DFT results

GW (G0W0 from PBE) run on ordered Ge0.25Si0.75 (P-4m2, tetragonal), at 3 GPa finished: calculated direct gap Eg,dir = 1.061 eV
DFT (r2SCAN) run on Ag2 Al1 B1 S4 (I-4, tetragonal), +0.75% biaxial strain in the (001) plane finished: cell parameter a = 5.632 Å, cell length c = 9.443 Å, crystal density = 4.233 g cm⁻³, mean NN distance = 2.141 Å, shortest Al–neighbor distance in the first coordination shell = 2.266 Å, maximum distance from Al to its first-shell neighbors = 2.266 Å
DFT (LDA) run on NaGaH4 (Cmcm) finished: cell volume per atom = 11.8 A^3/atom; vs lab value: volume = 13.32 Å³/atom (diffraction)
hybrid DFT (HSE06) run on Pd1 Ru1 Sc2 (P4/mmm, tetragonal) finished: ΔHf = -1.01 eV per atom
DFT (LDA) run on Br2 Cl1 Tl1 (P1, triclinic) finished: calculated electronic band gap = 1.39 eV
rev-vdW-DF2 run on Mo1 P1 (Cmcm, orthorhombic) finished: calculated electronic band gap = 0.00 eV; vs lab value: Mo1 P1 (P-6m2): band gap = 0 eV (a metal, no gap)
DFT-PBEsol run on Au1 Mg4 Sn1 (I422, tetragonal) finished: density of electronic states g(E) within roughly 0.2 eV on either side of the Fermi level = 0.410 states/eV per atom, shear modulus (VRH average) = 10.47 GPa, Young's modulus E in the Hill approximation = 29.49 GPa, elastic constant C11 = 66.32 GPa, elastic constant C12 = 55.84 GPa, elastic constant C13 = 41.45 GPa
rev-vdW-DF2 run on I4 K1 Rb2 Tl1 (P2/m, monoclinic), +2.4% uniaxial strain along [100] finished: strain energy Es = 0.795 meV per atom, uniaxial normal stress (compression negative) = 0.232 GPa
DFT (LDA) run on Mn1 Pt1 Se4 (P-1, triclinic) finished: magnetic moment = 0.00 Bohr magnetons per atom
DFT (r2SCAN) run on K2ThCl4IBr (Cm) (remark: doubtful: two programs disagree under PBEsol) finished: reciprocal of the direction-averaged inverse hole effective mass = 7.935 m₀
DFT (r2SCAN) run on A-type Y2O3 (P-3m1), +1.5% uniaxial strain along [1-100] finished: cell parameter a = 3.688 Å, cell length c = 5.838 Å, crystal density = 5.525 g cm⁻³, mean NN distance = 2.267 Å, shortest Y–neighbor distance in the first coordination shell = 2.201 Å, maximum distance from Y to its first-shell neighbors = 2.635 Å; vs lab value: unstrained Y2O3 (cubic, Mn2O3 type, Ia-3): density = 5.01 g/cm³ (X-ray cell dimensions)
PET-OMAD-S (machine-learned potential) run on Au1 Bi1 Mg1 (F-43m, cubic), at 3 GPa finished: lowest Γ-point phonon frequency excluding acoustic modes (imaginary reported as negative) = 116.5 cm⁻¹
rev-vdW-DF2 run on Al1 Si1 Y1 (P4/nmm, tetragonal) finished: density of electronic states g(E) within roughly 0.2 eV on either side of the Fermi level = 0.484 states/eV per atom
DFT (r2SCAN) run on C3 Hf4 N1 (Pm-3m, cubic) finished: density of electronic states g(E) within roughly 0.2 eV on either side of the Fermi level = 0.165 states/eV per atom
rVV10 run on C2 N2 Na2 O1 S1 (Pm, monoclinic) finished: electron effective mass m* = 0.76 m₀
DFT (LDA) run on ordered Sn0.5Ge0.25Si0.25 (P-6m2, hexagonal) (remark: without LO-TO splitting) finished: highest Γ-point phonon frequency = 439 cm⁻¹
DFT (r2SCAN) run on In1 O12 Sc7 (Pm, monoclinic) finished: electron effective mass m* = 1.28 m₀
SevenNet-0 (machine-learned potential) run on As2 Ba2 O1 Sr2 (I4/mmm, tetragonal) finished: lowest Γ-point phonon frequency excluding acoustic modes (imaginary reported as negative) = 51.06 cm⁻¹
DFT (r2SCAN) run on Ru3 Ti1 (P63/mmc, hexagonal) (remark: doubtful) finished: ρph(300 K) in the ab plane = 80.58 μΩ-cm, phonon-limited resistivity along the c axis at room temperature = 44.10 μΩ-cm, λ = 1.503, electronic mean free path at room temperature = 1.356 nm
SevenNet-l3i5 (machine-learned potential) run on F1 H3 Lu4 O4 (Pm, monoclinic) finished: ΔHf = -2.71 eV per atom
hybrid DFT (HSE06) run on Fe2 Mn1 (Cmcm, orthorhombic), +2.4% biaxial strain in the (100) plane, other dimensions held finished: density of electronic states g(E) within roughly 0.2 eV on either side of the Fermi level = 0.777 states/eV per atom, strain energy Es = 27.52 meV per atom, mean biaxial stress (tension positive) = 17.61 GPa
TM run on Hg1 Pd1 Zr4 (P4/mmm, tetragonal) finished: cell volume per atom = 20.9 A^3/atom
HISS run on Ni1 Zn3 (I4/mmm, tetragonal) finished: calculated electronic band gap = 0.00 eV
vdW-DF2 run on Ag3 Pt1 (Pm-3m, cubic), at 2 GPa finished: cell volume per atom = 18.9 A^3/atom
MS-B86bl run on C1 Ti2 Zr1 (C2/m, monoclinic) (remark: doubtful) finished: ⟨vF⟩ = 2.281 10⁵ m/s
PBE0 run on Se1 Zn1 (P42/mnm, tetragonal) finished: calculated electronic band gap = 3.23 eV; vs lab value: Se1 Zn1 (phase not stated): band gap = 2.7 eV (300 K, direct; zincblende and wurtzite not distinguished)
HSE06+D3 run on Br2 H5 N1 (Imm2, orthorhombic), at 4 GPa finished: cell parameter a = 5.516 Å, unit-cell parameter b = 5.598 Å, cell length c = 6.883 Å, crystal density = 2.795 g cm⁻³, mean NN distance = 1.266 Å, shortest Br–neighbor distance in the first coordination shell = 1.481 Å
hybrid DFT (HSE06) run on Cs2 N2 Te1 (R-3m, rhombohedral) finished: calculated direct gap Eg,dir = 2.436 eV
MACE-MPA-0 (machine-learned potential) run on In1 S6 Y3 (R3, rhombohedral) finished: B0 = 67 GPa
DFT (r2SCAN) run on ordered In0.5Al0.5P0.5As0.5 (R3m, rhombohedral), +0.5% biaxial strain in the (0001) plane finished: out-of-plane strain normal to (0001) = -0.263 %
DFT-PBEsol run on La1 Ni2 Y1 (Pm, monoclinic) finished: density of electronic states g(E) within roughly 0.4 eV on either side of the Fermi level = 0.768 states/eV per atom, highest Γ-point phonon frequency of the simulation cell = 166.0 cm⁻¹, excess enthalpy over a mechanical mixture of Cmcm LaNi and Cmcm YNi = 9.661 meV per atom
TASK run on Ac1 Ag1 Pb2 Se4 (I4/mmm, tetragonal) finished: electron effective mass m* = 0.18 m₀